DFT (PBEsol) run on Pt4GeHf (space group P-6m2, no. 187) finished: volume per atom = 16.0 A^3/atom
DFT-LDA run on PbTiO3 (space group P4mm), +3.6% biaxial strain in the (100) plane finished: cell parameter along the c axis = 4.174 Å, mass per unit volume = 7.983 g/cm3, nearest-neighbor distance averaged over all atoms = 1.989 Å, shortest Pb–neighbor distance in the first coordination shell = 2.467 Å, maximum first-shell bond length around lead = 2.797 Å, (100) out-of-plane strain = -2.424 % [experimental value: unstrained PbTiO3 (tetragonal perovskite, P4mm): a = 3.902, c = 4.143 Å; unstrained PbTiO3 (tetragonal, P4mm): density 7.95 g/cm³ (single crystal, 293 K)]
PBE+U run on Ni2MnSeO6 (space group R3, no. 146) finished: magnetic moment = 0.50 μB/atom
vdW-DF-C09 run on ordered SnS1.75Te0.25 (space group P3m1, no. 156) finished: N(E) within ~0.4 eV of E_F = 0.146 states/eV per atom
DFT (PBE) run on ordered Ga0.25Al0.75N (space group Pm, no. 6), ε_[100] = -2%, uniaxial finished: volume per atom = 10.8 A^3/atom
PET-OMat-S (machine-learned potential) run on LiFePO4 (space group Pnma), -1% biaxial strain in the (001) plane (remark: not the ground state) finished: elastic strain energy = 1.297 meV per atom, mean biaxial stress (tension positive) = -1.964 GPa
Tersoff (force field) run on ordered Ge0.375Si0.625 (space group Amm2, no. 38), -1% biaxial strain parallel to (100) (remark: without LO-TO splitting) finished: highest phonon wavenumber at q = 0 (without LO–TO splitting) = 530 cm^-1
PBE+D3(BJ) run on ordered WS1.5Se0.5 (space group Cm, no. 8), ε_[010] = -1.5%, uniaxial finished: volume per atom = 17.8 A^3/atom
r2SCAN meta-GGA run on hcp Au (space group P63/mmc) finished: volume per atom = 17.6 A^3/atom [experimental value: volume 17.77 Å³/atom (diffraction)]
DFT (PBE) run on wurtzite indium monophosphide finished: effective mass of electrons = 0.04 m_0 [experimental value: InP (P63mc): electron mass 0.078 m_e (nanostructure, along c, magneto-photoluminescence up to 29 T)]
HSE06 hybrid DFT run on Hg3Cd3Sb4 (space group P-42m), at 6 GPa finished: calculated band gap = 0.00 eV
r2SCAN meta-GGA run on Ba3HfTi2O9 (space group Pmm2), -0.8% biaxial strain in the (001) plane finished: volume per atom = 13.4 A^3/atom
revTPSS run on Mn4Mg3O7 (space group Immm, no. 71), -2.4% biaxial strain parallel to (100) finished: volume per atom = 10.0 A^3/atom
DFT (PBE) run on CoNiSb6 (space group C2/m) finished: max. atomic spin moment m_s = 0.000 μB
CHGNet 0.3.0 (machine-learned potential) run on Ni3CdO4 (space group Pm-3m, no. 221), ε_[111] = +1%, uniaxial finished: elastic strain energy = 0.418 meV per atom, stress along the uniaxial loading direction (positive for tension) = 1.317 GPa
DFT (PBE) run on ZrAl2CaO6 (space group R32, no. 155) (remark: doubtful) finished: effective mass of electrons = 1.41 m_0